Computed values

According to DFT-PBEsol, ordered Ta<sub>1.5</sub>Nb<sub>0.5</sub>O<sub>5</sub> [Pm, #6] has an electron band mass of 0.54 mₑ.

At the DFT-PBE level, HfSiC<sub>2</sub> [P6<sub>3</sub>mc, #186] shows an electron band mass of 0.31 mₑ.

At the DFT (r2SCAN) level, Tl3SbS3 [R3m] (+6.75% shear strain between [0001] and [1-100]) (remark: doubtful: the k-points may have missed a band edge, or a crossing of bands) shows an electron band mass of 0.31 mₑ. In the lab, unstrained Tl3SbS3 (R3m) shows an electron mass of 0.12 m_e (10 K, from exciton line shapes in wavelength-modulated reflection).

According to DFT-PBE, PbZn5S6 [P3m1] (on the lattice of HgZn5S6) has an electron band mass of 0.76 mₑ.

According to DFT-PBE, a sheet of Hf2Se3S (+1.6% uniaxial strain along a shortest lattice vector, other dimensions held) has an electron band mass of 0.35 mₑ.

According to DFT-PBE, ordered Hf<sub>0.5</sub>Zr<sub>0.5</sub>SiO<sub>4</sub> [I-4m2, #119] (remark: doubtful) has an electron band mass of 2.11 mₑ.

According to DFT-PBE, YNbO4 [Cmmm] (at 6 GPa) has an electron band mass of 0.85 mₑ.

According to WC, PbSiO<sub>3</sub> [Pm-3m, #221] (-0.8% biaxial strain in the (111) plane) has an electron band mass of 0.29 mₑ.

According to revPBE+D3, ordered AlP<sub>0.25</sub>Sb<sub>0.75</sub> [Pmm2, #25] (+2% biaxial strain in the (001) plane) has an electron band mass of 0.21 mₑ.

According to PBE+D3(BJ), ordered ZnS<sub>0.2</sub>Se<sub>0.4</sub>Te<sub>0.4</sub> [R3m, #160] (+2.4% uniaxial strain along [11-20]) (remark: doubtful: the gap is so narrow that the bands may be inverted) has an electron band mass of 0.08 mₑ.

According to DFT (r2SCAN), ScSn2NbO6 [Amm2] (remark: doubtful) has an electron band mass of 0.42 mₑ.

According to PBE+D3, Li<sub>4</sub>PbSe<sub>2</sub>I<sub>2</sub> [P4/mmm, #123] has an electron band mass of 0.25 mₑ.

At the DFT-PBE level, LiCuCl<sub>2</sub> [P4/mmm, #123] shows an electron band mass of 0.30 mₑ.

According to PBE+rVV10L, ordered CdS<sub>0.5</sub>Se<sub>0.5</sub> [P-4m2, #115] (-2.4% biaxial strain in the (001) plane) has an electron band mass of 0.08 mₑ.

According to DFT-PBE, Na2MnZnSb2 [P-4m2] has an electron band mass of 0.22 mₑ.

According to DFT (LDA), cinnabar (HgS) has an electron band mass of 0.86 mₑ. Measurements on HgS (sphalerite, F-43m) find an electron mass of 0.045 m_e.

At the DFT-PBEsol level, ScYO<sub>3</sub> [R3c, #161] (-0.75% uniaxial strain along [0001]) shows an electron band mass of 1.01 mₑ.

At the DFT-PBEsol level, high cristobalite (SiO<sub>2</sub>) (+3.6% uniaxial strain along [001]) shows an electron band mass of 0.58 mₑ. Experimentally, SiO2 (amorphous) has an electron mass of 0.5 m_e (film, tunnelling effective mass, thermally grown thin oxide, Fowler-Nordheim tunnelling).

At the GFN1-xTB (tight binding) level, SiC<sub>3</sub> [Imm2, #44] (+2% uniaxial strain along [100]) shows an electron band mass of 0.73 mₑ.

At the DFT-PBE level, In5Ga3Se8 [C2] shows an electron band mass of 0.31 mₑ.

According to DFT-PBEsol, Mg2InAl3O8 [R-3m] has an electron band mass of 0.34 mₑ.

According to DFT-PBEsol, ordered Sn<sub>2.25</sub>Si<sub>0.75</sub>O<sub>4</sub> [C222, #21] (-1.5% biaxial strain in the (001) plane) has an electron band mass of 0.45 mₑ.

According to rSCAN, H [Cmmm, #65] (+2.25% shear strain between [010] and [100]) has an electron band mass of 0.78 mₑ.

According to rev-vdW-DF2, ordered InCl<sub>0.5</sub>I<sub>0.5</sub> [Amm2, #38] (+1.5% uniaxial strain along [010]) (remark: doubtful: the result may have an error that comes from the set-up or the analysis) has an electron band mass of 0.26 mₑ.